| Formula | Space group | Case | Method | Remark | Theoretical band gap [eV] | observed |
|---|---|---|---|---|---|---|
| PdFe | R-3m | on the lattice of NiFe | WC | - | 0.00 | - |
| tetragonal ScLaZnO4 | I4mm | - | DFT (PBEsol) | - | 0.41 | - |
| ZrTiV2Si4 | Pmmm | - | DFT (PBEsol) | - | 0.00 | - |
| monoclinic MoNbGe2Si2 | Pm | ε_biax = +1.5% in the (001) plane, all other strains zero | DFT (PBE) | - | 0.00 | - |
| monoclinic GeSi2O6 | C2 | uniaxially strained by +1.2% along [100] | DFT (LDA) | - | 4.40 | - |
| orthorhombic AlB3N4 | Imm2 | under an applied pressure of 3 GPa | PBE+D3(BJ) | - | 2.17 | - |
| SnSe2 (tin diselenide) | - | two-dimensional crystal | hybrid DFT (HSE06) | - | 1.47 | - |
| cubic KI (potassium iodide) | Pm-3m | biaxially strained by +1.6% in the (110) plane | DFT (PBEsol) | - | 3.21 | unstrained KI (Fm-3m): band gap 6.3 eV |
| hexagonal LiKS2 | P6_3/mmc | - | LDA (VWN) | - | 1.50 | - |
| 4H-tin disulfide | - | - | PBE+D3(BJ) | - | 1.08 | band gap 2.22 eV (4-layer polytype, optical absorption) |
| monoclinic GaInO3 | Cm | uniaxial ε_[010] = +3%, ε⊥ = 0 | DFT (PBEsol) | - | 1.05 | unstrained GaInO3 (β-Ga2O3 type, C2/m): band gap 3.3 eV (approximate) |
| monoclinic PdFeAs2Se2 | P2_1 | under an applied pressure of 2.5 GPa | DFT (LDA) | - | 0.22 | - |
| cubic Ni4CdZnO8 | F-43m | - | DFT (PBE) | - | 0.00 | - |
| cubic ZnAu | Fd-3m | cell parameters taken from LiZn | DFT (PBEsol) | - | 0.00 | unstrained ZnAu (CsCl type, Pm-3m): band gap 0 eV (a metal, no gap) |
| trigonal Zn6S3SeTe2 | P3m1 | biaxially strained by +1.6% in the (0001) plane | HSE06@PBE | - | 1.30 | - |
| NaCl-type cesium bromide | - | biaxially strained by -3% in the (001) plane | PBEsol+D3(BJ) | - | 4.69 | unstrained CsBr (Pm-3m): band gap 7.18 eV |
| MgCu2 | Fd-3m | -2.25% biaxial strain in the (111) plane | DFT (PBEsol) | - | 0.00 | unstrained MgCu2 (Fd-3m): band gap 0 eV (a metal, no gap) |
| orthorhombic Al2Co3GeO8 | Imm2 | uniaxially strained by -0.75% along [100] | DFT (PBEsol) | - | 0.00 | - |
| Sr2HfPbO6 | Fm-3m | - | GW (G₀W₀@PBE) | - | 3.70 | - |
| trigonal Pt2S3Se | P3m1 | - | HSE06@PBE | - | 0.67 | - |
| Ge3Si | C2/m | +2% uniaxial strain along [001] | GFN1-xTB (tight binding) | doubtful: the gap is so narrow that the bands may be crossed or inverted | 0.03 | - |
| orthorhombic CSi5 | Imm2 | - | WC | - | 0.00 | - |
| cubic lanthanum aluminate | - | uniaxial ε_[110] = +2%, ε⊥ = 0 | GW (G₀W₀@PBE) | - | 4.52 | unstrained LaAlO3 (perovskite): band gap 5.6 eV (d-state bandgap) |
| tetragonal ScLaGe | I4/mmm | - | DFT (PBEsol) | - | 0.00 | - |
| orthorhombic B3N2P | Imm2 | - | HSE06@PBE | - | 1.66 | - |
| Mg2Zn3Cd3O8 | Pm | - | DFT (LDA) | - | 0.53 | - |
| B2PAs | Pm | - | HSE06@PBE | - | 1.78 | - |
| Pb2HfNbO6 | P4/mmm | +2.25% biaxial strain in the (100) plane | DFT (PBEsol) | - | 0.00 | - |
| tetragonal ScLiBa2O4 | P4/mmm | ε_biax = +1% in the (001) plane, all other strains zero | hybrid DFT (HSE06) | - | 3.07 | - |
| trigonal NbSbBr | P3m1 | ε_biax = +1% in the (0001) plane, all other strains zero | WC | - | 0.00 | - |
| rhombohedral AlGaLu2O6 | R3 | cell parameters taken from In2GaAlO6 | HSEsol | - | 5.80 | - |
| tetragonal Tl12NFBr8 | P4/m | [001]–[100] shear strain: +3% | HSE06@PBE | - | 1.69 | - |